## Mg$_6$SiO$_8$ (Fm$\bar{3}$m, cubic), neutral Si antisite on the Mg site, 60-atom supercell, elemental reference states
GGA-PBEsol results
defect formation enthalpy ΔH$_f$: 5.5 eV

## AgPS (Pnma, orthorhombic), (100) facet, 5.9 Å thin film
HSE results
electron affinity χ: 4.4 eV

## CaY$_2$Au$_2$CuIn$_3$ (Amm2, orthorhombic)
HSE results
calculated VBM–CBM gap: 0.0 eV

## PdIrTe3 (Cmc21), (010) surface, 10.4 Å film
r²SCAN results
surface energy per unit area: 0.6 J/m^2

## ordered CsPbI$_{1.75}$Cl$_{1.25}$ (Pm, monoclinic)
GGA-PBEsol results
mixing energy relative to CsPbI$_3$ and CsPbCl$_3$ in the Pnma structure: 27.13 meV atom⁻¹

## V$_4$GaGeC$_2$ (P$\bar{6}$m2, hexagonal), (11$\bar{2}$0) facet, 7.3 Å thin film
DFT-LDA results
work function Φ: 4.2 eV

## LaNiGe (P63/mmc)
r²SCAN results
a-axis lattice constant: 4.133 angstrom
unit cell dimension c: 8.620 angstrom
mass density: 7.038 g cm⁻³
mean nearest-neighbour (NN) spacing: 2.662 angstrom
shortest nearest-neighbor distance: 2.386 angstrom

## Hf$_3$NbCN$_2$ (I4mm, tetragonal), substitutional W impurity at the Hf site (4-fold site), on 1 of 15 sublattice sites
TM results
N(E) within ~0.4 eV of E$_F$: 0.403 states/eV per atom

## 4H-PbI$_2$, two-dimensional structure, N = 3 layers
r2SCAN+D3(BJ) results
calculated VBM–CBM gap: 2.8 eV
measured: PbI2 (P63mc): optical gap 2.58 eV (nanostructure, 3 layers, 3 nm, 4 K, exciton photoluminescence peak wavelength)

## BaCa2Sn (Cmcm), (001) surface, 18.0 Å film
r²SCAN results
mean nearest-neighbour (NN) spacing: 3.379 angstrom
slab thickness d between the centres of the outermost atoms: 17.09 angstrom
shortest nearest-neighbor distance: 3.191 angstrom

## SrMg$_2$Sn$_2$ (P4/nmm, tetragonal), (100) facet, 4.7 Å thin film
r2SCAN+rVV10 results
work function Φ: 3.4 eV

## PdAu$_3$Al (C2/m, monoclinic), (001) facet, 18.4 Å thin film
r²SCAN results
surface energy per unit area: 1.3 J/m^2

## Cs$_4$Ac$_3$YTe$_8$ (C2/m, monoclinic)
r²SCAN results
remark: doubtful
electron band mass: 0.52 m₀

## V$_3$S$_4$ (P6$_3$/m, hexagonal), substitutional Ti impurity at the vanadium site, on 1 of 12 sublattice sites
r²SCAN results
N(E) within ~0.4 eV of E$_F$: 0.513 states/eV per atom

## ordered In$_{0.4}$Ga$_{0.6}$P$_{0.2}$Sb$_{0.8}$ (R3m, rhombohedral)
GGA-PBEsol results
G$_{VRH}$: 24.98 GPa
VRH Young's modulus: 64.16 GPa
elastic constant C$_{11}$: 83.08 GPa
elastic constant C$_{12}$: 32.99 GPa
elastic constant C$_{13}$: 28.40 GPa
elastic constant C$_{33}$: 101.8 GPa

## Gd$_2$Au$_2$Sn (P4/mbm, tetragonal)
MS0 results
net spin moment: 2.9 Bohr magnetons per atom

## CaIn$_2$PbBr$_6$ (R3, rhombohedral), neutral Br antisite on the In site (site 2 of 2), 30-atom simulation cell
rSCAN results
calculated maximum gap around the Fermi energy: 1.728 eV
calculated energy gap between occupied and unoccupied states: 1.182 eV

## Y$_3$NiGa$_3$Sn$_2$ (P$\bar{6}$2m, hexagonal)
r²SCAN results
a-axis lattice constant: 7.261 angstrom
unit cell dimension c: 4.250 angstrom
mass density: 6.606 g cm⁻³
mean nearest-neighbour (NN) spacing: 2.739 angstrom
shortest nearest-neighbor distance: 2.646 angstrom

## HInO2 (P213), neutral In vacancy, 64-atom cell
HSE results
mean outward NN displacement Δr around the defect: 0.108 angstrom
largest host-atom relaxation distance: 1.482 angstrom

## ordered B$_3$Al$_{0.5}$In$_{0.5}$Sb$_3$As (Fmm2, orthorhombic)
GGA-PBEsol results
cell volume per atom: 20 Å³/atom

## Pd4Au (Immm), neutral Pd-on-Au antisite, 35-atom cell
MS0 results
N(E) within ~0.4 eV of E$_F$: 1.485 states/eV per atom

## BaAl$_2$S$_4$ (P4/nbm, tetragonal)
SevenNet-l3i5+D3(BJ) (machine-learned potential) results
lowest optical-branch frequency at the BZ center (negative for an imaginary mode): 29.93 cm⁻¹

## RbHgF$_2$Br (P2$_1$/m, monoclinic), (010) facet, 4.8 Å thin film
PET-MAD-S 1.6 (machine-learned potential) results
surface energy per unit area: 0.2 J/m^2

## TiIrRhIn (I-4m2)
r²SCAN results
a-axis lattice constant: 4.217 angstrom
unit cell dimension c: 7.010 angstrom